AuZr2 (I4/mmm) (on the lattice of CuZr2) was studied in GGA-PBEsol (remark: doubtful), where its D(E) averaged from about 0.2 eV below to about 0.2 eV above E_F equals 0.500 states/eV per atom.
Within GGA-PBE, orthorhombic IrCo₅ (Amm2, orthorhombic) (+1% biaxial strain in the (100) plane) is found to have an average volume per atom of 11.7 A^3/atom.
Within optB86b-vdW, trigonal ordered W₀.₅Mo₀.₅Se₂ (P-3m1, trigonal) is found to have a calculated min. direct gap of 1.325 eV. When W0.5Mo0.5Se2 (alloy, P63/mmc) is measured, the smallest direct gap is 1.6 eV (80 K, reflectance).
SrTiO3 (R3m) was studied in MACE-MPA-0 (machine-learned potential), where its formation enthalpy equals -3.30 eV atom⁻¹. Experiment gives SrTiO3 (Pm-3m) a formation enthalpy of -1672.4 kJ/mol (298 K).